Computed values

Within r²SCAN, neutral v_Pt in Zn3Pt (space group #221) (32-site supercell) is found to have an average outward displacement of the defect's nearest neighbors of -0.018 Å and a largest displacement magnitude among host-lattice atoms of 0.018 Å.
Within r²SCAN, Mn_Cu in Al2CuTi3 (space group #10) (1 in every 4 substituted) is found to have a unit cell dimension a of 4.790 Å, a cell length b of 5.593 Å, a unit-cell parameter c of 6.856 Å, a mean dopant–neighbour distance over the 12 closest atoms of 2.731 Å and a relative variation of the volume per atom of -0.394 %.
Within r²SCAN, La2AlGa (space group Cmcm) is found to have an E_f of -0.59 eV/atom.
The (110) surface of ZrPt5Zn4 (space group P4/mmm) (8.2 Å film) was studied in r²SCAN, where its average distance from each atom to its closest neighbor equals 2.640 Å, its extent of the slab's atomic coordinates along the surface normal equals 7.276 Å and its minimum atomic pair distance r_min equals 2.553 Å.
Within GGA-PBEsol, a RuCeAsO(101) slab (space group #129) (d_slab = 10.8 Å) is found to have a magnetic moment of 0.16 μB per atom.
Pt_Ir (4-fold site) in CuIr5Mg2B2 (space group #127) (1 in every 20 substituted) was studied in HSE, where its substitution energy equals -0.14 eV.
Within r²SCAN, Ga3In4As2Sb5 (space group #1) is found to have an average DOS within approximately ±0.4 eV of the Fermi level of 0.480 states/eV per atom.
SnZnCuNaS4 (space group #82) was studied in GGA-PBEsol, where its S-wave velocity of the polycrystalline material equals 2.199 km s⁻¹ and its elastic Debye temperature θD equals 263.9 K.
Within HISS, Zr_Y in Al3Y2Si2 (space group #12) (1 in every 8 substituted) is found to have an average DOS within approximately ±0.4 eV of the Fermi level of 0.217 states/eV per atom.
Pb2SeTe (space group #74) was studied in SCAN0, where its computed maximum bandgap in the neighbourhood of the Fermi energy equals 1.299 eV and its computed gap between the highest occupied and lowest unoccupied levels equals 1.299 eV. As measured, PbSe0.5Te0.5 (alloy, Fm-3m) has a band gap of 0.3 eV (300 K, optical gap).
Within GGA-PBEsol, Ca2MgPAs (space group Cmc21) is found to have a volume per atom of 23.9 A^3/atom.
Ga6InTl3Mg6 (space group #5) was studied in r²SCAN, where its average DOS within approximately ±0.4 eV of the Fermi level equals 0.347 states/eV per atom.
Mn_Ge (site 3 of 3) in CaGe2O5 (space group #2) (1 in every 8 substituted) was studied in DFT-LDA, where its cell spin magnetic moment equals 3 μB and its maximum local spin moment equals 2.694 μB.
A (001) film of AuIn (about 13 Å thick, with Ag for the outermost In) was studied in GGA-PBEsol, where its average DOS within approximately ±0.2 eV of the Fermi level equals 0.339 states/eV per atom.
Within HISS, a Cr2W(10-10) slab (space group #194) (d_slab = 12.4 Å) is found to have a computed bandgap of 0.00 eV.
Within PET-OMat-S (machine-learned potential), Co_Cu (4-fold site) in Cu3MgCa2As4 (space group #21) (1 in every 9 substituted) is found to have a substitution energy of 0.65 eV.
PoGa2Se4 (space group #87) was studied in LAK (remark: doubtful: it includes the strain energy of another functional's geometry), where its E_f equals -0.52 eV/atom.
AgAuPt2Sc4 (space group #166) was studied in DFT-LDA, where its average DOS within approximately ±0.4 eV of the Fermi level equals 0.773 states/eV per atom.
Within GGA-PBEsol, a TlSe-type InTlTe2(101) slab (d_slab = 5.4 Å) is found to have an electron affinity (EA) of 4.04 eV.
Within r²SCAN, W_Nb in NbLa3O7 (space group #20) (1 in every 4 substituted) is found to have a cell spin magnetic moment of 1 μB and a maximum local spin moment of 0.470 μB.
Within HSE, a Cd3S2Se(010) slab (space group #43) (d_slab = 18.8 Å) is found to have an electron affinity (EA) of 4.33 eV.
Al3CuIn3Ge2 (space group #189) was studied in PBEsol+D3(BJ), where its E_f equals 0.03 eV/atom.
NbK2Cl6 (space group #164) was studied in rVV10, where its average DOS within approximately ±0.4 eV of the Fermi level equals 0.746 states/eV per atom.
Within GGA-PBEsol, a (110) film of CaLaZnIn (about 8 Å thick, with Ba for the outermost Ca) is found to have a work function of 2.75 eV.